First-principles data

compound  symmetry  case  theory  remark  result  experimental value
CdSnS2  P4/mmm, no. 123  -  optB88-vdW  without LO-TO splitting  ω_max(Γ) 172 cm^-1  -
ordered In0.6Al0.4As0.2Sb0.8  R3m, no. 160  (10-10) plane strained biaxially by -1%  DFT-PBEsol  -  strain energy Es 1.656 meV/atom; mean biaxial stress (tension positive) -0.900 GPa  -
Na3HF2  Immm, no. 71  -0.8% [001] uniaxial strain  DFT-r2SCAN  -  strain energy Es 0.178 meV/atom; uniaxial stress (tension positive) -0.570 GPa  -
RhPCl2  P3m1  -  r2SCAN+D3(BJ)  -  computed band gap 2.06 eV  -
ordered Sn3.5Si2.5C  R3m, no. 160  -  DFT-PBEsol  -  lowest optical-branch frequency at the BZ center (negative for an imaginary mode) -29.99 cm^-1  -
Co2PtNi2  C2/m, no. 12  -  PBEsol+DMFT  -  computed band gap 0.00 eV  -
TiVSi  P4/nmm, no. 129  -  DFT (LDA)  -  formation energy per atom -0.72 eV per atom  -
YAuS2  R-3m  -  PET-OMat-S (machine-learned potential)  -  V/N 27.2 A^3/atom  -
ordered LiBeP0.5Sb0.5  P4mm, no. 99  -  DFT-HSE06  -  lowest optical-branch frequency at the BZ center (negative for an imaginary mode) 107.5 cm^-1  -
wurtzite BP  -  -3.6% [0001] uniaxial strain  GFN1-xTB (tight binding)  -  V/N 11.6 A^3/atom  unstrained BP (F-43m): volume = 11.68 Å³/atom (diffraction)
KAg2CuO2  I4/mmm, no. 139  -  SOGGA  -  V/N 16.0 A^3/atom  -
BaAg2InSn  I-4m2, no. 119  -  DFT-r2SCAN  -  V/N 27.0 A^3/atom  -
AlCdInO4  R3m, no. 160  -  MACE-MPA-0 (machine-learned potential)  without LO-TO splitting  ω_max(Γ) 635 cm^-1  -
Mg2ScNbO6  Fm-3m, no. 225  -  DFT-PBEsol  doubtful  average electronic part of the relative permittivity 5.389; isotropically averaged refractive index n(λ → ∞) 2.321  -
Mg2InN  R-3m, no. 166  -  DFT-PBEsol  -  V/N 16.8 A^3/atom  -
SrCu2GaSn  Imm2  -  DFT-PBEsol  without LO-TO splitting  ω_max(Γ) 212 cm^-1  -
NbIrCoAl  F-43m  -  DFT-HSE06  -  shear modulus (VRH average) 103.9 GPa; aggregate Young's modulus Y (VRH) 269.9 GPa; elastic stiffness coefficient c11 307.9 GPa; elastic stiffness coefficient c12 180.9 GPa; elastic stiffness coefficient c44 144.6 GPa; largest local spin magnetic moment μ_spin 1.868 Bohr magnetons  -
ordered Cd0.8Zn0.2Se  I-4m2, no. 119  -  MS2  doubtful: it includes the strain energy of another functional's geometry  formation energy per atom -0.58 eV per atom  -
Ag2PtCuAl2  C2, no. 5  using the Ir2PtCuAl2 cell parameters  DFT-PBEsol  -  bulk resistivity at room temperature 9.5 uOhm cm  -
GaBP2  P3m1  -  MS-PBEl  -  V/N 15.8 A^3/atom  -
Y2CuO2  I4/mmm  -  MACE-MPA-0 (machine-learned potential)  -  shear modulus (VRH average) 26.36 GPa; aggregate Young's modulus Y (VRH) 67.00 GPa; elastic stiffness coefficient c11 110.5 GPa; elastic stiffness coefficient c12 39.66 GPa; elastic stiffness coefficient c13 20.54 GPa; elastic stiffness coefficient c33 71.57 GPa  -
Ti5Mo  Cmmm, no. 65  -  PET-OMat-S (machine-learned potential)  without LO-TO splitting  ω_max(Γ) 240 cm^-1  -
Sn3S2Se2Te2  P3m1, no. 156  -  r2SCAN+rVV10  -  formation energy per atom -0.34 eV per atom  -
rhombohedral LiNbO3  R3c, no. 161  +3.6% shear, axes [0001] and [1-100]  MACE-MPA-0 (machine-learned potential)  -  strain energy Es 1.539 meV/atom; τ_shear 1.247 GPa  -